Computed values

| compound | space group | case | observed | theory | remark | result |
|---|---|---|---|---|---|---|
| FeZnO3 | R-3 | indium substitutional on zinc (InZn), 1 in 8 | - | hybrid DFT (HSE06) | - | total spin magnetic moment of the cell 27 μB; maximum local spin moment 4.195 μB |
| V6Ir3Rh | Amm2 | - | - | DFT (r2SCAN) | - | mass density 12.00 g/cm^3; average nearest-neighbor distance 2.532 Å; unit-cell parameter a 4.144 Å; length of lattice vector b 4.152 Å; unit-cell edge length c 15.85 Å; average distance between Rh and its 4 nearest neighbours 2.532 Å |
| PtAg3 | I4/mmm | - | - | WC | doubtful: it includes the strain energy of another functional's geometry | formation enthalpy 0.0 eV per atom |
| Pt2S3Se | - | sheet | - | hybrid DFT (HSE06) | doubtful | CBM depth below vacuum 4.6 eV |
| Mg4NiZn | Fmmm | Sn substituting for Zn, 1 in 4 | - | OFR2 | doubtful: it includes the strain energy of another functional's geometry | energy of substitution -0.2 eV |
| AgAlO2 | Pna21 | In substituting for Al, 1 in 8 | undoped AgAlO2 (Pna21): band gap 2.83 eV | DD-PBE0 | - | calculated maximum bandgap in the neighbourhood of the Fermi energy 2.944 eV; calculated energy gap between occupied and unoccupied states 2.944 eV |
| Cu2SnTe3 | Cm | lead substitutional on tin (PbSn), 1 in 5 | - | DFT (r2SCAN) | - | unit-cell parameter a 7.502 Å; length of lattice vector b 13.04 Å; unit-cell edge length c 4.367 Å; mean dopant-site bond length (CN = 4) 2.953 Å; atomic volume change ΔΩ/Ω_0 0.761 % |
| GaAl2BP4(11-20) | P3m1 | 9.2 Å film | - | hybrid DFT (HSE06) | - | surface energy σ 0.6 J m-2 |